Calculated properties

Crystal	Space group	Case	Method	Result	measured
LiZnPO$_{4}$ (lithium zinc phosphate)	I$\bar{4}$, No. 82	-0.5% [100] uniaxial strain	optB88-vdW+U	computed direct band gap 5.553 eV	-
SrLi6F8	R-3	-	HSE06 hybrid DFT	computed direct band gap 9.813 eV	-
RhLi$_{2}$CsCl$_{6}$	R$\bar{3}$, No. 148	-	vdW-DF3-opt2	computed direct band gap 1.981 eV	-
Sc$_{2}$AgAsSe$_{2}$	I$\bar{4}$m2, No. 119	at the lattice parameters of AgGa$_{2}$AsSe$_{2}$	HSE06 hybrid DFT	computed direct band gap 2.026 eV	-
NaNCO	R$\bar{3}$, No. 148	under 4 GPa	TASK	computed direct band gap 6.564 eV	-
Ag3NbSe2Te2	Cmm2	-	HSE06 hybrid DFT	computed direct band gap 2.237 eV	-
MgAl2O4 spinel	Fd-3m	-1.2% uniaxial strain along [111]	RS-DDH	computed direct band gap 8.796 eV	-
Al$_{2}$GaInSb$_{4}$	P$\bar{4}$m2, No. 115	-	GGA-PBEsol	computed direct band gap 0.456 eV	-
Cd2TlPN4	Pmn21	-	HSE06 hybrid DFT	computed direct band gap 0.881 eV; hole effective mass m$_{h}$* harmonically averaged over directions 1.009 m_0	-
GaZnAsS	R3m, No. 160	-	HISS	computed direct band gap 2.399 eV	-
MgSn$_{3}$O$_{4}$	Amm2, No. 38	-	DSH	computed direct band gap 3.351 eV	-
BiCd$_{2}$ScO$_{6}$	R3, No. 146	at the lattice parameters of ScZn$_{2}$BiO$_{6}$	DD-RSH-CAM	computed direct band gap 4.480 eV	-
Li$_{2}$TiF$_{6}$ (lithium hexafluorotitanate)	P$\bar{3}$1m, No. 162	shear strain of +2.25% between the [0001] and [1$\bar{1}$00] directions	HSE06 hybrid DFT	computed direct band gap 6.975 eV	-
BaSrO$_{4}$	C2/m, No. 12	-	DD-r2SCANH	computed direct band gap 5.679 eV	-
AlIn$_{5}$P$_{4}$As$_{2}$	P3m1, No. 156	-	r2SCAN50	computed direct band gap 3.682 eV	-
AgBSe$_{2}$	Cc, No. 9	under 2 GPa	DFT-LDA	computed direct band gap 1.058 eV	-
Pt$_{4}$HfS$_{10}$	C2/m, No. 12	at the lattice parameters of HfSn$_{4}$S$_{10}$	GW (G0W0 from r2SCAN)	computed direct band gap 2.046 eV	-
Al$_{2}$ScYN$_{4}$	C2/m, No. 12	-	GGA-PBEsol	computed direct band gap 1.595 eV	-
SnGe$_{5}$Se$_{5}$Te	P3m1, No. 156	under 0.5 GPa	BEEF-vdW	computed direct band gap 0.688 eV	-
MgYScHfO6	R3	-2.4% biaxial strain in the (0001) plane	DFT-LDA	computed direct band gap 4.583 eV	-
SrHOBr	P6$_{3}$mc, No. 186	at the lattice parameters of SrHOCl	DD-r2SCANH	computed direct band gap 7.888 eV	-
half-Heusler RhTiSb	F$\bar{4}$3m, No. 216	-	HSE06 hybrid DFT	computed direct band gap 2.405 eV; hole effective mass m$_{h}$* harmonically averaged over directions 0.592 m_0	-
GaIn$_{3}$P$_{3}$As	Cm, No. 8	-1.2% biaxial strain parallel to (001)	HSE06 hybrid DFT	computed direct band gap 1.171 eV; strain-induced change in total energy 2.779 meV/atom; average in-plane stress (tensile positive) -1.503 GPa	-
InKC$_{2}$O$_{6}$	R$\bar{3}$, No. 148	+1.6% biaxial strain parallel to (0001)	DFT-LDA	computed direct band gap 4.166 eV	-
In3Al2As5	R3m	at 2 GPa	r2SCANh	computed direct band gap 1.346 eV	-
InGaN2	P3m1	-1% uniaxial strain along [0001]	evGW@r2SCAN	computed direct band gap 1.468 eV	In0.5Ga0.5N (alloy, wurtzite, P63mc): band gap 1.75 eV (film, 295 K, optical absorption)
TaGaSrS$_{5}$	C2/c, No. 15	-	r2SCAN meta-GGA	computed direct band gap 0.479 eV	-
AgLa$_{5}$S$_{8}$	I$\bar{4}$, No. 82	-	TASK	computed direct band gap 2.867 eV	-
AlGaSrS$_{4}$	P4/nbm, No. 125	-	GGA-PBEsol	computed direct band gap 2.784 eV	-
GaNaTe2	P-4m2, no. 115	-	mTASK	computed direct band gap 1.758 eV	-
Ge2STe	Cm	-	SCAN	computed direct band gap 0.511 eV	-
Si$_{2}$CGe	I$\bar{4}$2d, No. 122	-2.25% biaxial strain parallel to (001)	r2SCAN meta-GGA	computed direct band gap 0.936 eV	-